## AcN [Fm-3m]
HSE06 results
theoretical Eg: 0.5 eV

## triclinic Na2(NO3)(OH) [P1]
r²SCAN+rVV10 results
energy relative to competing phases: 26 meV atom⁻¹

## SrCaHg2 [Fm-3m]
r²SCAN, for the best-conducting or the mean polarisation results
lowest plasmon energy (best-conducting or mean polarization): 3.98 eV

## monoclinic RbBaInI4 [Cc]
r²SCAN+rVV10 results
energy relative to competing phases: 25 meV atom⁻¹

## hexagonal TlScS2 [P6_3/mmc]
HSE06 results
theoretical lowest direct bandgap: 2.64 eV

## Na2Li(SH)3 [Cm]
r²SCAN+rVV10 results
effective hole mass mh* along the direction of largest mass: 3.38 m₀
VB1–VB2 splitting at the VBM: 0.27 eV
minimum vertical separation between the two lowest conduction bands near the CBM: 0.60 eV
closest approach in energy of the top valence band to the next lower band around the VBM: 0.11 eV
energy of the lowest opposite-spin conduction state above the conduction band minimum: 0.00 eV
absolute VBM offset between spin channels: 0.00 eV

## cubic ZrMo3Tc4 [Im-3m]
linear response in PBEsol results
total EPC strength: 0.91

## rhombohedral GaSiS [R-3m]
r²SCAN+rVV10 results
formation energy per atom: -0.5 eV atom⁻¹

## orthorhombic Ba2Cu3P4 [Ibam]
r2SCAN results
ρ: 5.47 g cm⁻³
energy relative to competing phases: -23 meV atom⁻¹
cohesive energy (E_coh): 3.99 eV atom⁻¹
Fermi-level density of states: 0.28 per eV per atom

## orthorhombic ZnICl [Cmc2_1]
r2SCAN results
ρ: 3.81 g cm⁻³
energy relative to competing phases: 0 meV atom⁻¹
cohesive energy (E_coh): 2.39 eV atom⁻¹

## BeCH4Br2 [Ama2]
r²SCAN+D3 results
net spin moment: 0.0 μB per atom

## Na2TeCl6 [P-31m]
r²SCAN+rVV10 results
atomic volume: 26 Å³/atom

## monoclinic sodium hexafluoroyttrate (Na3YF6) [Pc]
r2SCAN results
formation energy per atom: -3.5 eV atom⁻¹

## Tl3InCl4 [Pmm2]
r²SCAN+rVV10 results
lowest optical phonon frequency at Γ: 11 cm^-1
highest zone-centre vibrational frequency including the LO shift: 197 cm^-1
mean polar phonon frequency: 28 cm^-1

## rhombohedral cesium germanium chloride [R3m]
HSE06 results
theoretical lowest direct bandgap: 2.81 eV

## monoclinic Li6Cu5CoO12 [C2/m]
r2SCAN results
atomic volume: 9 Å³/atom

## rhombohedral KAcO2 [R-3m]
a calculation of effective masses (r²SCAN on HSE06's structure, without spin-orbit coupling) results
average hole effective mass (r2SCAN): 2.00 m₀
m*_DOS,e: 0.40 m₀
m*e along the lightest axis: 0.39 m₀
heaviest principal electron mass: 0.44 m₀
energy separation to the next conduction band at the CBM: 2.90 eV
DOS effective mass md* for holes: 5.60 m₀

## orthorhombic LiAuSn [Pnma]
r2SCAN results
atomic volume: 20 Å³/atom
experiment: LiAuSn (P63/mmc): volume = 19.01 Å³/atom (diffraction)

## LiTe2 [Pa-3]
PBE results
theoretical Eg: 0.0 eV

## trigonal manganese tribromide (MnBr3) [P3_1]
r²SCAN+rVV10 results
m*_DOS,e: 3.74 m₀
m*e along the lightest axis: 2.14 m₀
heaviest principal electron mass: 5.90 m₀
energy separation to the next conduction band at the CBM: 0.33 eV
DOS effective mass md* for holes: 0.84 m₀
hole effective mass in the lightest direction: 1.22 m₀

## KNO2 [P21/c]
r2SCAN results
ρ: 2.01 g cm⁻³
energy relative to competing phases: 16 meV atom⁻¹
cohesive energy (E_coh): 3.81 eV atom⁻¹
experiment: KNO2 (monoclinic, Cm): density = 1.915 g/cm³

## orthorhombic KLuZnSe3 [Cmcm]
a calculation of effective masses (r²SCAN on HSE06's structure, without spin-orbit coupling) results
hole effective mass in the lightest direction: 0.27 m₀
effective hole mass mh* along the direction of largest mass: 4.61 m₀
VB1–VB2 splitting at the VBM: 0.12 eV
minimum CB to CB+1 separation ΔE_min around the CBM: 0.39 eV
closest approach in energy of the top valence band to the next lower band around the VBM: 0.01 eV
direction-averaged effective mass of electrons or holes, whichever is heavier (r2SCAN): 0.66 m₀

## Ni3InPbS2 [R-3m]
r²SCAN, from the Fermi surface results
⟨ωp⟩: 3.52 eV

## Li6HgBi [R-3m]
r²SCAN+rVV10 results
net spin moment: 0.0 μB per atom